Calculated properties

* thallium lutetium fluoride TlLuF6 (R-3, No. 148): r2SCAN meta-GGA shear modulus G 13 GPa, Young's modulus E 26 GPa
* K-Zr-Bi compound KZrBi (I4/mmm, No. 139): r2SCAN+rVV10 E_f -0.40 eV per atom
* lutetium uranium oxide Lu2UO6 (P-3m1, No. 164): r2SCAN meta-GGA shear modulus G 81 GPa, Young's modulus E 213 GPa
* tungsten molybdenum oxide WMo2O6 (I4/m, No. 87): r2SCAN+U B_0 101 GPa
* Ti4WGe5Sb5 (P4/nmm, No. 129): r2SCAN meta-GGA mean atomic volume 18.6 Å^3/atom
* NaSbTeO6 (P-31c, No. 163): r2SCAN meta-GGA B_0 67 GPa
* Ge5TeSe4 (Pm): r2SCAN meta-GGA mean atomic volume 26.0 Å^3/atom
* Bi12Ta3ReO28 (P1): HSE06 hybrid DFT theoretical VBM–CBM gap 1.77 eV
* ilmenite-type TlSbO3 (R-3): r2SCAN+rVV10 mean atomic volume 17.2 Å^3/atom [experimental value: TlSbO3 (P6322): volume = 17.40 Å³/atom (diffraction)]
* In2SnS4 (Pnma): r2SCAN meta-GGA net spin moment 0.00 μ_B/atom
* potassium sodium magnesium fluoride KNa2Mg2F7 (I4/mmm, No. 139): r2SCAN+rVV10 shear modulus G 41 GPa, Young's modulus E 103 GPa
* Si(CN2)2 (I4122): r2SCAN meta-GGA net spin moment 0.00 μ_B/atom
* Sc3ZrN (R-3m): r2SCAN meta-GGA mean atomic volume 19.2 Å^3/atom
* silver aluminum oxide AgAl2O4 (P21/m, No. 11): HSE06 hybrid DFT theoretical VBM–CBM gap 1.01 eV
* cesium copper gold phosphide CsCu5AuP2 (P4/mmm, No. 123): r2SCAN meta-GGA shear modulus G 20 GPa, Young's modulus E 50 GPa
* V-Cr-Ir compound V6CrIr (I4/mmm, No. 139): r2SCAN meta-GGA B_0 198 GPa